DFT results

With r²SCAN+rVV10, we obtain for antimony oxychloride (SbOCl) (space group P4/nmm) a V/N of 17.7 A^3/atom. As measured, SbOCl (P21/c) has a volume of 22.66 Å³/atom (diffraction).

Calculations on copper(II) fluoride (CuF2) (space group P42/n) with r²SCAN+D4 yield a total magnetic moment per atom of 0.00 μ_B/atom.

With r²SCAN+U, we obtain for lithium cobalt phosphate (LiCoPO4) (space group Pc) a calculated energy band gap of 3.70 eV. Experiment gives LiCoPO4 (Pnma) an optical gap of 4.6 eV (powder, main absorption edge in diffuse reflectance).

Calculations on MnB2O4 (space group C2/c) with PBEsol+U+V yield a fraction of d character at the top of the valence band in PBEsol+U+V of 23 %, an average Hubbard interaction ⟨U⟩ by the linear-response (LR) method of 6.28 eV and a mean extended Hubbard parameter V for metal–ligand pairs (linear response) of 0.67 eV.